Computed values

According to PBEsol, SnAlV4C2 (P-6m2) (remark: without LO-TO splitting) has a highest Γ-point phonon frequency of 696 cm-1.

According to LDA, L12 Rh3Zr (remark: without LO-TO splitting) has a highest Γ-point phonon frequency of 223 cm-1.

At the PET-MAD-S 1.6 (machine-learned potential) level, Ba4SrAu2S7O (Cm) (+3% biaxial strain in the (100) plane) (remark: without LO-TO splitting) shows a highest Γ-point phonon frequency of 492 cm-1.

According to HSE06, NiIrSr (Imma) (remark: without LO-TO splitting) has a highest Γ-point phonon frequency of 199 cm-1.

At the PET-MAD-S 1.6 (machine-learned potential) level, Ga2ZnMgSr (I-4m2) (+0.75% biaxial strain in the (110) plane) (remark: without LO-TO splitting) shows a highest Γ-point phonon frequency of 242 cm-1.

At the PBEsol level, NbWSiN (Pmm2) (remark: without LO-TO splitting) shows a highest Γ-point phonon frequency of 550 cm-1.

According to Stillinger-Weber (force field), ordered HgSe0.25Te0.75 (P3m1) (remark: without LO-TO splitting) has a highest Γ-point phonon frequency of 202 cm-1.

According to r²SCAN, stannite copper cadmium germanium selenide (I-42m) (+1.6% uniaxial strain along [100]) (remark: without LO-TO splitting) has a highest Γ-point phonon frequency of 262 cm-1. Experimentally, unstrained Cu2CdGeSe4 (Pmn21) has a highest zone-centre phonon of 277 cm⁻¹ (powder, 295 K, micro-Raman).

At the r2SCAN+rVV10 level, HfZr4Se10 (P-3m1) (remark: without LO-TO splitting) shows a highest Γ-point phonon frequency of 266 cm-1.

According to PET-OMat-S (machine-learned potential), V4WOs (Cmmm) (remark: without LO-TO splitting) has a highest Γ-point phonon frequency of 334 cm-1.

At the PBEsol level, Al2SrC2 (P-3m1) (-0.5% biaxial strain in the (0001) plane) (remark: without LO-TO splitting) shows a highest Γ-point phonon frequency of 571 cm-1.

According to PBEsol, ZnSc2Nb3 (P4/mmm) (on the lattice of Zr3Sc2Zn) (remark: without LO-TO splitting) has a highest Γ-point phonon frequency of 177 cm-1.

According to HSE06, CGeSi4 (P3m1) (remark: without LO-TO splitting) has a highest Γ-point phonon frequency of 769 cm-1.

According to rVV10, germanium(II) telluride (Cmcm) (remark: without LO-TO splitting) has a highest Γ-point phonon frequency of 232 cm-1. When GeTe (rhombohedral, R3m) is measured, the highest zone-centre phonon is 122 cm⁻¹ (A1 mode, Raman).

According to r2SCAN+D3(BJ), GaPSe4 (P-42c) (remark: without LO-TO splitting) has a highest Γ-point phonon frequency of 447 cm-1.

At the SevenNet-l3i5 (machine-learned potential) level, PdRb2F6 (P-3m1) (remark: without LO-TO splitting) shows a highest Γ-point phonon frequency of 557 cm-1.